Calculated properties

With r²SCAN, we obtain for orthorhombic CaAuGa (space group Pnma) a heat of formation of -0.77 eV/atom. Calculations on SnGeO4 (space group I-4) with HSE06 yield a calculated smallest direct band-gap energy E$_g$,dir of 4.81 eV. Calculations on Au2GeP2 (space group C2/m) with r²SCAN yield a majority-minus-minority spin polarisation of the current of 0.00 %, a minimum plasma frequency over all directions of 2.59 eV, a largest principal value of the plasma frequency tensor of 3.61 eV, a ρλ product of 28.2 10⁻¹⁶ Ω m², a product of bulk resistivity and mean free path along the most favourable axis of 20.1 10⁻¹⁶ Ω m² and a ρλ along the worst axis of 38.9 10⁻¹⁶ Ω m². Calculations on tetragonal ThOSe (space group P4/nmm) with DD-r²SCANH with spin-orbit coupling yield a calculated bandgap of 1.50 eV. Measurements on it find a band gap of 1.65 eV (single crystal, single-crystal optical absorption).